We ran MACE-MPA-0 (machine-learned potential) on rhombohedral YAlN2 [R-3m, #166] (remark: without LO-TO splitting) and found that its highest optical phonon frequency at Γ is 654 cm⁻¹.

When orthorhombic Ag4CuNiSb2 [Pmm2, #25] is calculated with MACE-MPA-0 (machine-learned potential) (remark: without LO-TO splitting), the highest optical phonon frequency at Γ is 156 cm⁻¹.

We ran MACE-MPA-0 (machine-learned potential) on cubic Li2TaNbO6 [Fm-3m, #225] and found that its softest optical mode frequency at q = 0 (negative if unstable) is -255.2 cm⁻¹.

When Zn2GaSi [Fm-3m] (at 12 GPa) is calculated with PBEsol (remark: doubtful), the density of states N(E) averaged over approximately E_F ± 0.2 eV is 0.411 states/eV per atom and the Fermi-surface average of v_F is 11.26 10⁵ m/s.

We ran LDA on monoclinic InGaCl2Br2 [C2/m, #12] and found that its calculated direct band gap is 1.758 eV.

We ran PBE on cubic ZrPtGe [F-43m, #216] and found that its elastic stiffness coefficient c44 is 73.06 GPa, its ν_H is 0.319, its isotropic aggregate V_P is 4.742 km/s, its transverse wave speed c_T in a polycrystalline solid is 2.445 km/s and its θ_D from elastic constants is 300.7 K.

We ran PET-OMat-S (machine-learned potential) on monoclinic Mg3MnO4 [C2/m, #12] (uniaxial strain ∥ [001]: -1.5%) and found that its volume per atom is 10 Å^3/atom.

We ran LDA on MoMnB8 [P2/m] and found that its net magnetization is 0.1 Bohr magnetons per atom.

When rhombohedral ordered Sn0.25Ge0.75 [R3m, #160] ((0001)-plane biaxial strain: +0.5%) is calculated with PBEsol, the volume per atom is 26 Å^3/atom.

We ran PET-OMAD-S (machine-learned potential) on B2 YAu [Pm-3m] and found that its volume per atom is 22 Å^3/atom. When YAu (Pm-3m) is measured, the volume is 22.54 Å³/atom (diffraction).

When orthorhombic HfTi2TaSi4 [Pmmm, #47] is calculated with PET-OMAD-S (machine-learned potential), the E_form is -0.5 eV/atom.

When cubic perovskite CsSrF3 (lattice parameters set to CsHgF3 values) is calculated with HSE06@PBE, the calculated direct band gap is 8.673 eV.